rhombohedral graphite (C), (0001) in-plane biaxial strain of +1.5% | rev-vdW-DF2 | atomic volume: 9.0 Å3/atom [observed: unstrained C (R-3m): volume 8.74 Å³/atom (diffraction)]
LuTaO₄ (P4̄m2) | DFT (PBE) | atomic volume: 11.3 Å3/atom [observed: LuTaO4 (P2/c): volume 11.92 Å³/atom (diffraction)]
CuBiSe₂ (Pmmn), (010) in-plane biaxial strain of +0.8% | PBE+D3(BJ) | atomic volume: 23.1 Å3/atom
Ge₃Sc₂Se₃Te₃ (C2/m) | SevenNet-l3i5 (machine-learned potential) | bulk modulus: 44 GPa
ordered Hg₀.₅Zn₀.₅S (R3m), (112̄0) in-plane biaxial strain of -1.6% | GLLB-SC | calculated lowest direct band-gap energy E_dir: 1.337 eV
WTe2, sheet, -0.8% uniaxial strain in its plane, at right angles to a shortest lattice vector | HSE06@PBE (remark: doubtful: the step to a band edge, which was taken from another method's bands, may not hold here) | valence band maximum below the vacuum level: 4.83 eV
SrGa2 (P6/mmm), -4.5% uniaxial strain along [1-100] | DFT (PBEsol) (remark: doubtful) | strain energy: 20.33 meV per atom
Gd₆Pd₇Au (R3̄) | PBE+U | net magnetic moment μ: 3.11 μ_B/atom
La₄TeS₃O₄ (Cm) | DFT (PBE) | min. S–1NN distance: 2.140 Å | longest center-to-vertex distance in the S coordination polyhedron: 2.439 Å
Cd₆SeSTe₄ (P3) | DFT (PBE) | atomic volume: 33.8 Å3/atom
PtNiGe (Amm2) | DFT (r2SCAN) | atomic volume: 13.8 Å3/atom
CoPtSi₂ (Pmc2₁) | WC | calculated band gap Eg: 0.00 eV
Ti3V2CN4 (R-3m) | GFN1-xTB (tight binding) | minimum optical phonon frequency ω_min at the Γ point (imaginary modes negative): 103.5 1/cm
AlBNAs (Pmm2), at 8 GPa | DFT (LDA) | near-Fermi-level density of states (DOS, window half-width ≈ 0.2 eV): 0.183 states/eV per atom | average Fermi velocity: 8.593 10⁵ m/s
Pb₂BiVO₆ (P4/mmm), at 6 GPa | DFT (PBEsol) (remark: not the ground state) | relative volume change: -4.410 %
Ta (Im3̄m) | revTPSS | near-Fermi-level density of states (DOS, window half-width ≈ 0.2 eV): 1.292 states/eV per atom | average Fermi velocity: 6.121 10⁵ m/s | VRH shear modulus G: 77.87 GPa | Young's modulus (Voigt–Reuss–Hill average): 208.2 GPa | stiffness matrix element C11: 297.6 GPa | stiffness matrix element C12: 169.4 GPa [observed: shear modulus 68.65 GPa, Young's modulus 186 GPa (bulk), C11 260.9 GPa (single crystal, 300 K, adiabatic), C12 157.4 GPa (single crystal, 298 K)]